## Li<sub>4</sub>AgF<sub>5</sub> (R-3m, #166)
r2SCAN meta-GGA results
computed energy band gap: 2.64 eV

## MnCdO2 (P4/mmm)
SCAN results
remark: not the ground state; doubtful: it includes the strain energy of another functional's geometry
E<sub>f</sub>: -1.50 eV/atom

## zinc-blende MgSe
DFT (PBE) results
static dielectric constant κ: 7.3

## PbCaFeTaO<sub>6</sub> (F-43m, #216)
DFT (PBE) results
ρ<sub>calc</sub>: 7.480 g/cm^3
avg. NN distance r<sub>NN</sub>: 2.161 Å
unit-cell parameter a: 8.016 Å
average distance from the Ta site to its 6 nearest neighbors: 1.989 Å

## TaMnGe<sub>4</sub> (C2/m, #12)
DFT (PBEsol) results
magnetic moment per atom: 0.18 μB per atom

## Zr<sub>5</sub>Nb<sub>2</sub>N<sub>7</sub> (C2/m, #12)
DFT (PBE) results
ρ<sub>calc</sub>: 7.461 g/cm^3
avg. NN distance r<sub>NN</sub>: 2.239 Å
unit-cell parameter a: 10.64 Å
lattice constant b: 3.210 Å
lattice parameter c: 9.684 Å
lattice angle β of the conventional cell: 95.35 deg

## InTe (P-6m2, #187)
DFT-LDA results
computed energy band gap: 0.18 eV
experimental value: InTe (I4/mcm): band gap 0.22 eV (polycrystal, optical absorption)

## Hf<sub>2</sub>ZrCN (R3m, #160), -1% (0001) biaxial strain
DFT (PBEsol) results
cell volume per atom: 14.2 Å³ per atom